Q: What does r2SCAN+D3(BJ) give for C10H16N4O4 in P2_1/c (external pressure of 3 GPa)?
A: The a is 4.728 angstrom, the b is 21.83 angstrom, the unit-cell edge length c is 6.879 angstrom, the density is 1.545 g cm⁻³, the mean nearest-neighbour (NN) spacing is 1.113 angstrom and the minimum distance from N to its nearest neighbors is 1.029 angstrom.

Q: What does r2SCAN+D3(BJ) give for Sb4S3 in R-3m ((0001) in-plane biaxial strain of -0.5%)?
A: The a is 3.996 angstrom, the unit-cell edge length c is 79.54 angstrom, the density is 5.284 g cm⁻³, the mean nearest-neighbour (NN) spacing is 2.754 angstrom, the minimum distance from S to its nearest neighbors is 2.672 angstrom and the longest S bond length in the first coordination shell is 2.908 angstrom.

Q: What does r²SCAN give for AlMn3Cr2 in P4/mmm?
A: The a is 2.807 angstrom, the unit-cell edge length c is 8.524 angstrom, the density is 7.316 g cm⁻³, the mean nearest-neighbour (NN) spacing is 2.395 angstrom, the minimum distance from Mn to its nearest neighbors is 2.347 angstrom and the longest Mn bond length in the first coordination shell is 2.807 angstrom.

Q: What does GGA-PBEsol give for Sn2Cu2U in P4/nmm?
A: The a is 4.340 angstrom, the unit-cell edge length c is 10.39 angstrom, the density is 10.22 g cm⁻³ and the mean nearest-neighbour (NN) spacing is 2.659 angstrom.

Q: What does GGA-PBEsol give for ordered Ba0.5Sr0.5O2 in C2/m (external pressure of 4 GPa)?
A: The a is 6.563 angstrom, the b is 5.109 angstrom, the unit-cell edge length c is 5.138 angstrom, the density is 5.570 g cm⁻³, the mean nearest-neighbour (NN) spacing is 1.834 angstrom and the minimum distance from Ba to its nearest neighbors is 2.552 angstrom.

Task: estimate the r2SCAN+D3(BJ) result for C16H4Cl4N4 in P-1.
Answer: a 5.755 angstrom, b 6.127 angstrom, unit-cell edge length c 10.38 angstrom, density 1.867 g cm⁻³, mean nearest-neighbour (NN) spacing 1.318 angstrom and minimum distance from N to its nearest neighbors 1.293 angstrom

Q: What does r²SCAN give for AuAg3Pd4Pt in Imm2?
A: The a is 3.935 angstrom, the b is 8.534 angstrom, the unit-cell edge length c is 8.556 angstrom, the density is 13.19 g cm⁻³, the mean nearest-neighbour (NN) spacing is 2.800 angstrom and the minimum distance from Ag to its nearest neighbors is 2.803 angstrom.

Q: What does HSE give for PbCaLi2Cl6 in R3 (+3% axial strain in the [0001] direction)?
A: The a is 6.789 angstrom, the unit-cell edge length c is 18.88 angstrom, the density is 3.133 g cm⁻³, the mean nearest-neighbour (NN) spacing is 2.533 angstrom, the minimum distance from Cl to its nearest neighbors is 2.423 angstrom and the longest Cl bond length in the first coordination shell is 2.949 angstrom.

Q: What does r²SCAN give for Sn4Si3 in R3m?
A: The a is 4.300 angstrom, the unit-cell edge length c is 74.26 angstrom, the density is 4.685 g cm⁻³ and the mean nearest-neighbour (NN) spacing is 2.597 angstrom.

Task: estimate the r²SCAN result for LiAgCu4Ga2S8 in Amm2 (at 10 GPa).
Answer: a 7.446 angstrom, b 7.470 angstrom, unit-cell edge length c 9.747 angstrom, density 4.686 g cm⁻³, mean nearest-neighbour (NN) spacing 2.205 angstrom and minimum distance from Cu to its nearest neighbors 2.181 angstrom

Q: What does r²SCAN give for BiZr6Ti in R-3?
A: The a is 7.996 angstrom, the unit-cell edge length c is 9.799 angstrom, the density is 7.383 g cm⁻³ and the mean nearest-neighbour (NN) spacing is 2.832 angstrom.

Q: What does GGA-PBEsol give for MnCo3Al2 in Cmmm (at 8 GPa)?
A: The a is 3.920 angstrom, the b is 11.77 angstrom, the unit-cell edge length c is 2.800 angstrom, the density is 7.345 g cm⁻³, the mean nearest-neighbour (NN) spacing is 2.395 angstrom and the first-shell ⟨d⟩ at the Co site is 2.535 angstrom.

Task: estimate the HSE result for AuNaC2 in P4/mmm ((001) in-plane biaxial strain of +2%).
Answer: a 3.869 angstrom, unit-cell edge length c 5.208 angstrom, density 5.196 g cm⁻³, mean nearest-neighbour (NN) spacing 1.815 angstrom, minimum distance from Au to its nearest neighbors 1.986 angstrom and longest Au bond length in the first coordination shell 1.986 angstrom

Task: estimate the r²SCAN result for NiGeO3 in R32.
Answer: a 4.976 angstrom, unit-cell edge length c 13.29 angstrom, density 6.269 g cm⁻³ and mean nearest-neighbour (NN) spacing 1.921 angstrom

Task: estimate the HSE result for YSc2GaN4 in P1 (Cm order with 54% unlike pairs).
Answer: a 3.187 angstrom, b 5.496 angstrom, unit-cell edge length c 5.692 angstrom, density 5.353 g cm⁻³ and mean nearest-neighbour (NN) spacing 2.162 angstrom

Q: What does GGA-PBEsol give for B20-type MnGe ((111) in-plane biaxial strain of +2%)?
A: The a is 4.720 angstrom, the density is 8.065 g cm⁻³, the mean nearest-neighbour (NN) spacing is 2.402 angstrom, the minimum distance from Ge to its nearest neighbors is 2.363 angstrom, the longest Ge bond length in the first coordination shell is 2.962 angstrom and the relative change in the (111) interplanar spacing is -1.514 %.
In the lab, unstrained MnGe (cubic B20 (FeSi type), P213) shows a = 4.797 Å (single crystal X-ray diffraction).

Task: estimate the HSE result for Zn2Cd2Se3Te in C2 ((001) in-plane biaxial strain of -0.5%).
Answer: a 13.28 angstrom, b 6.014 angstrom, unit-cell edge length c 6.079 angstrom, density 5.500 g cm⁻³, mean nearest-neighbour (NN) spacing 2.540 angstrom and minimum distance from Zn to its nearest neighbors 2.472 angstrom

Q: What does GGA-PBEsol give for UPt in Cmcm (+2.4% biaxial strain in the (001) plane) (remark: doubtful: a label or description may not fit the structure that was computed)?
A: The a is 4.535 angstrom, the b is 9.406 angstrom, the unit-cell edge length c is 3.833 angstrom, the density is 17.59 g cm⁻³, the mean nearest-neighbour (NN) spacing is 2.667 angstrom and the minimum distance from U to its nearest neighbors is 2.667 angstrom.
When UPt (Cmcm) is measured, a = 3.703, b = 10.792, c = 4.391 Å (diffraction, on the paper's own axes).

Q: What does HSE give for Ta2O5 in C2/m (+1.6% axial strain in the [001] direction)?
A: The a is 8.674 angstrom, the b is 6.644 angstrom, the unit-cell edge length c is 5.983 angstrom, the density is 5.755 g cm⁻³, the mean nearest-neighbour (NN) spacing is 1.872 angstrom and the minimum distance from Ta to its nearest neighbors is 1.850 angstrom.
Experiment gives unstrained Ta2O5 (phase not stated) a density of 8.2 g/cm³ (given as specific gravity).

Task: estimate the HSE06+D3 result for C2H7NS in Cc (at 4.5 GPa).
Answer: a 4.936 angstrom, density 1.506 g cm⁻³, mean nearest-neighbour (NN) spacing 1.137 angstrom, minimum distance from C to its nearest neighbors 1.088 angstrom, longest C bond length in the first coordination shell 1.092 angstrom and volume change -17.64 %
In the lab, C2H7NS (Cc) shows a = 5.187, b = 9.311, c = 8.847 Å (193 K, X-ray diffraction, on the paper's own axes).

Q: What does r²SCAN give for Ca6Si2NF in Fm-3m?
A: The a is 9.524 angstrom, the density is 2.535 g cm⁻³ and the mean nearest-neighbour (NN) spacing is 2.536 angstrom.

Q: What does r2SCAN+rVV10 give for Sn3Te4 in R-3m?
A: The a is 4.198 angstrom, the unit-cell edge length c is 45.29 angstrom, the density is 6.245 g cm⁻³, the mean nearest-neighbour (NN) spacing is 2.939 angstrom, the minimum distance from Te to its nearest neighbors is 2.912 angstrom and the longest Te bond length in the first coordination shell is 2.974 angstrom.

Task: estimate the HSE result for TaPb2ScO6 in P4/mbm.
Answer: a 5.697 angstrom, unit-cell edge length c 8.236 angstrom, density 9.149 g cm⁻³, mean nearest-neighbour (NN) spacing 2.099 angstrom, minimum distance from O to its nearest neighbors 1.973 angstrom and longest O bond length in the first coordination shell 2.145 angstrom

Q: What does r²SCAN give for Ti2InN in P63/mmc?
A: The a is 3.073 angstrom, the unit-cell edge length c is 14.04 angstrom, the density is 6.496 g cm⁻³, the mean nearest-neighbour (NN) spacing is 2.318 angstrom, the minimum distance from In to its nearest neighbors is 2.975 angstrom and the longest In bond length in the first coordination shell is 3.073 angstrom.
Experimentally, Ti2InN (P63/mmc) has a = 3.074, c = 13.975 Å (powder XRD) and a density of 6.54 g/cm³ (theoretical density from lattice parameters).

Q: What does r²SCAN give for SnAu6Ti in C2/m ((001) in-plane biaxial strain of +0.75%)?
A: The a is 9.176 angstrom, the b is 4.212 angstrom, the unit-cell edge length c is 8.331 angstrom, the density is 15.51 g cm⁻³, the mean nearest-neighbour (NN) spacing is 2.847 angstrom and the minimum distance from Au to its nearest neighbors is 2.831 angstrom.

Task: estimate the HSE06+D3 result for C4H12Br4FeAs in F-43m.
Answer: a 11.17 angstrom, density 2.435 g cm⁻³, mean nearest-neighbour (NN) spacing 1.411 angstrom, minimum distance from Br to its nearest neighbors 2.344 angstrom and longest Br bond length in the first coordination shell 2.344 angstrom

Task: estimate the GGA-PBEsol result for GaCoRuTa in F-43m ((111) in-plane biaxial strain of -2%).
Answer: a 5.983 angstrom, density 12.75 g cm⁻³, mean nearest-neighbour (NN) spacing 2.564 angstrom, minimum distance from Co to its nearest neighbors 2.556 angstrom, longest Co bond length in the first coordination shell 2.693 angstrom and relative change in the (111) interplanar spacing 1.862 %

Task: estimate the r²SCAN result for Ba3Mg3In2Ga in P-62m (+1% biaxial strain in the (11-20) plane).
Answer: a 8.217 angstrom, unit-cell edge length c 5.138 angstrom, density 4.378 g cm⁻³, mean nearest-neighbour (NN) spacing 3.262 angstrom, minimum distance from Ba to its nearest neighbors 3.423 angstrom and longest Ba bond length in the first coordination shell 4.286 angstrom

Q: What does r2SCAN+D3(BJ) give for Sn4SSe6Te in P3m1?
A: The a is 3.833 angstrom, the unit-cell edge length c is 25.08 angstrom, the density is 5.767 g cm⁻³, the mean nearest-neighbour (NN) spacing is 2.715 angstrom, the minimum distance from S to its nearest neighbors is 2.627 angstrom and the longest S bond length in the first coordination shell is 2.627 angstrom.

Task: estimate the GGA-PBEsol result for In4Au3 in C2/m.
Answer: a 7.544 angstrom, b 4.428 angstrom, unit-cell edge length c 9.738 angstrom, density 11.09 g cm⁻³, mean nearest-neighbour (NN) spacing 2.778 angstrom and angle β between the conventional lattice vectors a and c 104.8 deg

Q: What does GGA-PBEsol give for AlGaPAs in Pmm2?
A: The a is 3.932 angstrom, the b is 3.935 angstrom, the unit-cell edge length c is 5.560 angstrom, the density is 3.910 g cm⁻³, the mean nearest-neighbour (NN) spacing is 2.394 angstrom and the minimum distance from Ga to its nearest neighbors is 2.380 angstrom.

Q: What does HSE give for MgV2P2O10 in C2/m (-1% uniaxial strain along [010])?
A: The a is 8.887 angstrom, the b is 6.298 angstrom, the unit-cell edge length c is 6.339 angstrom, the density is 3.320 g cm⁻³, the mean nearest-neighbour (NN) spacing is 1.579 angstrom and the minimum distance from V to its nearest neighbors is 1.596 angstrom.